Calculated properties

When bismuth trifluoride (BiF3) (P63/mmc) (under an applied pressure of 7.5 GPa) is calculated with DFT-r2SCAN, the calculated smallest direct gap is 6.095 eV.
We ran DFT-PBEsol on Ag2AsOF5 (Imm2) and found that its calculated smallest direct gap is 1.190 eV.
We ran DD-RSH-CAM on B2S2O9 (C2) and found that its calculated smallest direct gap is 12.62 eV.
We ran DFT-HSE06 on Cs2CaZn2S4 (C2/m) (with the lattice vectors of Cs2CaCd2S4) and found that its calculated smallest direct gap is 3.381 eV.
We ran CAM-B3LYP on C10H12N2 (P21/c) (under an applied pressure of 1 GPa) and found that its calculated smallest direct gap is 7.911 eV.
When Ag15P4S16Cl3 (I-43d) (+3% equibiaxial strain in (110), other strain components zero) is calculated with DFT-HSE06, the calculated smallest direct gap is 2.421 eV, the energy relative to the unstrained cell is 12.18 meV/atom and the mean in-plane stress, positive in tension is 2.701 GPa.
When Ca3HfGeO7 (I4mm) (with the lattice vectors of Sr3HfGeO7) is calculated with DFT-HSE06, the calculated smallest direct gap is 4.305 eV.
When BeCd4Se3Te2 (Imm2) (on the lattice of BeZn4Se3Te2) is calculated with DFT-HSE06, the calculated smallest direct gap is 1.926 eV.
When MgCdTe2 (Amm2) (+3% [010] uniaxial strain, lateral dimensions fixed) is calculated with DFT-HSE06, the calculated smallest direct gap is 2.066 eV, the median energy of the optical transitions is 5.540 eV, the energy relative to the unstrained cell is 2.868 meV/atom and the uniaxial stress, positive in tension is 0.909 GPa.
We ran HSE06+D3(BJ) on C2N2S3 (Pnma) and found that its calculated smallest direct gap is 3.787 eV.
We ran PBE0 on La4NiO8 (Cmmm) and found that its calculated smallest direct gap is 2.825 eV.
We ran SOGGA11-X on AgAlSnTe4 (I-4) and found that its calculated smallest direct gap is 3.127 eV.
When CsTlSe (P4/nmm) is calculated with DFT-HSE06, the calculated smallest direct gap is 1.595 eV and the median energy of the optical transitions is 4.529 eV.
We ran HSE06+D3(BJ) on As2S2Se (R-3m) and found that its calculated smallest direct gap is 1.305 eV.
When Mg3MoN4 (Pmn21) is calculated with DSH, the calculated smallest direct gap is 5.158 eV.
We ran HSE06+D3 on α-tungsten hexachloride (under an applied pressure of 6 GPa) and found that its calculated smallest direct gap is 2.240 eV and its hole mass (harmonic mean over directions) is 0.658 m_e.
When AlGaN2 (P3m1) (+2.4% [11-20] uniaxial strain, lateral dimensions fixed) is calculated with DFT-HSE06, the calculated smallest direct gap is 3.571 eV and the hole mass (harmonic mean over directions) is 0.656 m_e.
We ran DD-RSH-CAM on calcium molybdate (CaMoO4) (I41/a) (under an applied pressure of 16 GPa) and found that its calculated smallest direct gap is 6.223 eV. Experimentally, CaMoO4 (tetragonal scheelite, I41/a) at ambient pressure has a band gap of 3.79 eV (powder, UV-vis diffuse reflectance).
We ran DFT-r2SCAN on NaLi2AcP2 (P-3m1) (ε_[0001] = +0.8%, uniaxial) (remark: doubtful: the cell may not be fully relaxed) and found that its calculated smallest direct gap is 1.536 eV.
When Pb6SnO8 (Fm-3m) is calculated with DFT-HSE06, the calculated smallest direct gap is 0.549 eV and the hole mass (harmonic mean over directions) is 0.235 m_e.
We ran DFT-HSE06 on Pb7Se3Te4 (R-3m) (R-3m order with 14% unlike pairs) and found that its calculated smallest direct gap is 0.856 eV.
When carbon ditelluride (CTe2) (Pbcn) is calculated with HSE06+D3(BJ), the calculated smallest direct gap is 1.430 eV.
When potassium hexachlorocadmate (K4CdCl6) (R-3c) (+1.5% (0001) biaxial strain) is calculated with evGW0@r²SCAN, the calculated smallest direct gap is 7.329 eV.
We ran DFT-HSE06 on Ga5Al3As8 (R3m) (ε_[11-20] = +1%, uniaxial) and found that its calculated smallest direct gap is 1.573 eV.
We ran DFT-r2SCAN on Lu3BiO6 (R-3) and found that its calculated smallest direct gap is 3.081 eV.
When wurtzite-derived zinc silicon nitride (strained +5.4% in shear between [100] and [010]) is calculated with DFT-PBEsol, the calculated smallest direct gap is 3.471 eV.
When Pb4GeSe3Te2 (R-3m) is calculated with DFT (LDA), the calculated smallest direct gap is 0.278 eV.
When C6Cl4S4 (P21/c) (ε_[001] = +1.2%, uniaxial) is calculated with vdW-DF-cx, the calculated smallest direct gap is 1.029 eV.
We ran PBE0 on NaHSe (P21/m) and found that its calculated smallest direct gap is 4.198 eV, its shear modulus (Hill average) is 7.46 GPa, its Young's modulus (Hill average) is 19.70 GPa, its Poisson's ratio (Hill average) is 0.321, its longitudinal speed of sound in a polycrystal is 3.121 km/s and its transverse speed of sound in a polycrystal is 1.603 km/s.
We ran optB88-vdW on C9H9ClN2O2 (P-1) and found that its calculated smallest direct gap is 2.514 eV.
We ran DFT-HSE06 on tin dioxide (SnO2) (I-42d) and found that its calculated smallest direct gap is 4.136 eV, its shear modulus (Hill average) is 8.25 GPa, its Young's modulus (Hill average) is 21.16 GPa, its elastic constant C11 is 36.26 GPa, its elastic constant C12 is -0.21 GPa and its elastic constant C13 is 12.82 GPa. In experiments on SnO2 (P42/mnm), the Young's modulus is 233 GPa. In experiments on SnO2 (rutile, P42/mnm), the band gap is 3.7 eV (0 K) and the shear modulus is 101.8 GPa.
We ran DFT-PBEsol on Sc2In3AlN6 (P3m1) (+1.2% (0001) biaxial strain) and found that its calculated smallest direct gap is 1.466 eV.